Simulation summary

crystal	space group	system	theory	remark	result	experiment
AgCl$_{6}$NaPt	P312, #149	-	DFT (PBEsol)	without LO-TO splitting	maximum zone-center phonon frequency (no LO-TO splitting) 334 cm-1	-
HfZr3Zn4	Im-3m	-	DFT-LDA	-	atomic volume 17.2 Å³/atom	-
GaTaZr	Imma, #74	-	DFT (r2SCAN)	-	formation energy per atom -0.36 eV per atom	-
Cl$_{6}$Pb$_{2}$Sn	R$\bar{3}$m, #166	on the lattice of Pb2SnBr6	r2SCAN+rVV10	doubtful: a control may not isolate what it is meant to, or may not be quite as described	lowest optical-branch frequency at the BZ center (negative for an imaginary mode) -36.23 cm-1	-
IrRbS$_{2}$	R$\bar{3}$m, #166	-	DFT (r2SCAN)	-	theoretical minimum vertical band gap 1.651 eV	-
AsB$_{4}$P$_{2}$Sb	P$\bar{4}$m2, #115	-4.5% uniaxial strain along [001]	DFT (PBEsol)	-	theoretical bandgap 0.28 eV	-
Ba4AuGa	P4/mmm	-	DFT (PBEsol)	doubtful	density of electronic states g(E) within roughly 0.2 eV on either side of the Fermi level 1.053 states/eV per atom	-
delafossite AgInO2	R-3m	-1.2% uniaxial strain along [1-100]	PET-OMat-S (machine-learned potential)	-	atomic volume 15.3 Å³/atom	unstrained AgInO2 (R-3m): volume = 14.63 Å³/atom (diffraction)